Calculated properties

In3VO7 (R3m, no. 160) (+2% biaxial strain in the (0001) plane, other dimensions held) was studied in r²SCAN, where its calculated energy gap equals 2.94 eV.
Ta6FeSb2 (P-62m, no. 189) was studied in MACE-MPA-0 (machine-learned potential), where its enthalpy of formation equals -0.03 eV atom⁻¹.
Within GGA-PBEsol, Nb4Ru5Cu (C2/m, no. 12) is found to have a V/N of 15.0 Å³ per atom.
In experiments on BN (3-layer polytype, R3m) at ambient pressure, the optical gap is 5.95 eV (8 K, micro-photoluminescence). Within BEEF-vdW, r-BN (R3m) (at 4.5 GPa) is found to have a calculated energy gap of 4.17 eV.
CdMg7S6Se2 (P3m1, no. 156) was studied in GGA-PBEsol, where its V/N equals 23.7 Å³ per atom.
When SiS2 (Ibam) is measured, the formation enthalpy is -250 kJ/mol, or -0.88 eV/atom (298 K, thermochemical tables). CdI2-type silicon disulfide was studied in HSE06+D3(BJ) (remark: doubtful: it includes the strain energy of another functional's geometry), where its enthalpy of formation equals -0.79 eV atom⁻¹.
Experimentally, NaHg (Cmcm) has a formation enthalpy of -43 kJ/mol (298 K). Within PET-OMAD-S (machine-learned potential), NaHg (R-3m, no. 166) is found to have an enthalpy of formation of -0.17 eV atom⁻¹.
ScSbSTe2 (Imm2, no. 44) was studied in AM05 (remark: doubtful: it includes the strain energy of another functional's geometry), where its enthalpy of formation equals -0.67 eV atom⁻¹.